Simulation summary

Crystal; Symmetry; Case; lab value; Functional; Result
CsLiZnS2; I-4m2; (001) surface; -; r²SCAN+rVV10; specific surface energy 0.43 J/m^2
L12 TiIr₃; No. 221; -; -; DFT (r2SCAN); "current spin polarization (I_maj − I_min)/(I_maj + I_min) 0.00 %; minimum directional plasma frequency 5.88 eV; free-carrier plasma frequency along the direction where it is highest 5.88 eV; resistivity–MFP product 8.1 10⁻¹⁶ Ω m²; resistivity × electron MFP, best axis 8.1 10⁻¹⁶ Ω m²; (ρλ)_max (worst axis) 8.1 10⁻¹⁶ Ω m²"
Al3 Ca3 N5; No. 2; -; -; hybrid DFT (HSE06); calculated E_g (direct) 3.96 eV
ordered K₀.₅Li₁.₅Te; No. 12; -; -; DFT (r2SCAN); E_form -1.18 eV per atom
Al4 As1 Bi3; No. 215; -; -; r²SCAN+rVV10; bulk modulus K 52 GPa
Al2 Ca5 Sb6; No. 55; -; -; r²SCAN+rVV10; V/N 28.9 Å³/atom
Pd2 Sr1 Zn2; No. 139; (112) slab; -; DFT (r2SCAN); workfunction 3.49 eV
Ca₂GeO₄ (dicalcium germanate); No. 63; -; Ca2GeO4 (Pnma): volume = 14.46 Å³/atom (295 K, diffraction); r²SCAN0; V/N 13.8 Å³/atom
Ag6 Cl12 Cr1; No. 148; -; -; Meep, on r²SCAN; "polarization extinction ratio (PER) of the wire grid at 193 nm 14.1 dB; WGP transmittance at 193 nm 44 %"
In1 O6 Y3; No. 206; -; -; DFT (r2SCAN); V/N 14.5 Å³/atom
Sc3SeS2; Immm; (010) surface; -; DFT (PBEsol); workfunction 3.02 eV
Li3 S3 Y1; No. 148; gap: G0W0, wavelength: 193, thickness: 500; -; r²SCAN with independent particles and G0W0's gap, at long wavelengths; "zero-frequency IPA refractive index n(0) 2.02; static birefringence Δn (IPA) 0.018"